r2SCAN+rVV10 predicts that Pu2NiSb4 (P-4m2) has a ΔEf of -0.7 eV/atom.

r2SCAN meta-GGA gives LaInGe2 (P42mc) a La 5d partial density of states at the Fermi level per eV per La atom of 0.27, a La 4f partial density of states at the Fermi level per eV per La atom of 0.069, an In 5s partial density of states at the Fermi level per eV per In atom of 0.038, an In 5p partial density of states at the Fermi level per eV per In atom of 0.11, a Ge 4s partial density of states at the Fermi level per eV per Ge atom of 0.029 and a Ge 4p partial density of states at the Fermi level per eV per Ge atom of 0.18.

r2SCAN meta-GGA predicts that NiPdZnAl (P4mm) has an absorptive part of the interband relative permittivity at 0.5 eV of 65, an absorptive part of the interband relative permittivity at 0.75 eV of 21, an absorptive part of the interband relative permittivity at 1 eV of 13, an absorptive part of the interband relative permittivity at 1.25 eV of 7.3, an absorptive part of the interband relative permittivity at 1.5 eV of 7.5 and an absorptive part of the interband relative permittivity at 2 eV of 8.6.

r2SCAN meta-GGA predicts that LaSnGe (Cmcm) has a Sn 5p orbital occupancy per atom of 2.5, a barycentre of the filled part of the Sn 5p band referenced to the Fermi energy of -2.46 eV, a Ge 4s orbital occupancy per atom of 1.3, a barycentre of the filled part of the Ge 4s band referenced to the Fermi energy of -8.42 eV, a Ge 4p orbital occupancy per atom of 2.7 and a barycentre of the filled part of the Ge 4p band referenced to the Fermi energy of -2.65 eV.

GW (G₀W₀@r2SCAN) predicts that α-GeSe (Pnma) has a computed Eg^dir of 1.53 eV, a Z_VBM of 0.77, a spectral weight of the quasiparticle peak at the CBM of 0.78, a computed band gap with SOC of 1.51 eV and a computed lowest direct bandgap including spin-orbit interaction of 1.51 eV. Experiment gives GeSe (Pnma) a smallest direct gap of 1.21 eV (orthorhombic layered, 300 K, photoreflectance) and a band gap of 1.1 eV (orthorhombic distorted rocksalt).

r2SCAN meta-GGA gives LaScAg (P4/nmm) a Drude plasma frequency of 3.24 eV, a vF,rms of 3.41 ×10⁵ m/s, a figure of merit ρ0λ of 16.8 ×10⁻¹⁶ Ω m², a lowest plasma frequency ωp of 2.91 eV, a largest principal plasma frequency of 3.83 eV and a best-axis ρλ of 13.1 ×10⁻¹⁶ Ω m².

r2SCAN meta-GGA gives Sc4NiRh2Zn (R-3m) a principal component of the electric field gradient at the nickel site of 0.60 ×10²¹ V/m², an asymmetry parameter of the electric field gradient at Ni of 0.00, a magnitude of the Ni quadrupole coupling constant of 2.35 MHz, a highest Ni NQR frequency of 1.18 MHz, a principal component of the electric field gradient at the rhodium site of -0.64 ×10²¹ V/m² and an asymmetry parameter of the electric field gradient at Rh of 0.00.

r2SCAN+rVV10 gives C16H13ClFN3O2S (P-1) a first-neighbor distance r(C–H) of 1.08 angstrom, a first-neighbor distance r(C–N) of 1.29 angstrom, a first-neighbor distance r(C–F) of 1.35 angstrom, a nearest-neighbour spacing d(C–C) of 1.38 angstrom, a first-neighbor distance r(O–S) of 1.43 angstrom and a first-neighbor distance r(C–Cl) of 1.78 angstrom.

r2SCAN meta-GGA gives Lu(OH)Se (P21/m) a cell volume per atom of 16 A^3/atom.

r2SCAN meta-GGA predicts that Ti2AuC (R-3m) has a cell volume per atom of 14 A^3/atom.

r2SCAN meta-GGA predicts that Sc6CuGa5 (Cmmm) has a first-neighbor distance r(Sc–Ga) of 2.82 angstrom and a first-neighbor distance r(Sc–Cu) of 2.85 angstrom.

r2SCAN meta-GGA gives LaPd4Sb2 (P42/mnm) a hyperbolic bandwidth of 0.00 eV and an interband ε2 averaged over 800–2500 nm of 32.

r2SCAN+rVV10 predicts that BaCuBi2 (P4/nmm) has an absorptive part of the interband relative permittivity at 3 eV of 13 and an absorptive part of the interband relative permittivity at 5 eV of 5.8.

r2SCAN meta-GGA gives Mg5Ni3 (C2/c) a reflectance trough wavelength of 540 nm and a reflectance at the local minimum of the reflection spectrum of 54 %.

r2SCAN+rVV10 shifted to the HSE06 gap gives C6H7NO6S2 (P-1) a refractive index extrapolated to infinite wavelength of 1.75, an electronic dielectric constant of 3.05, an index of refraction at 589 nm of 1.78, a long-wavelength birefringence of 0.163, a birefringence (λ = 589 nm) of 0.192 and an Abbe number Vd of 29.

r2SCAN meta-GGA gives TlPt(SO4)2 (C2/m) a Pt spin moment magnitude (with SOC) of 0.53 μB.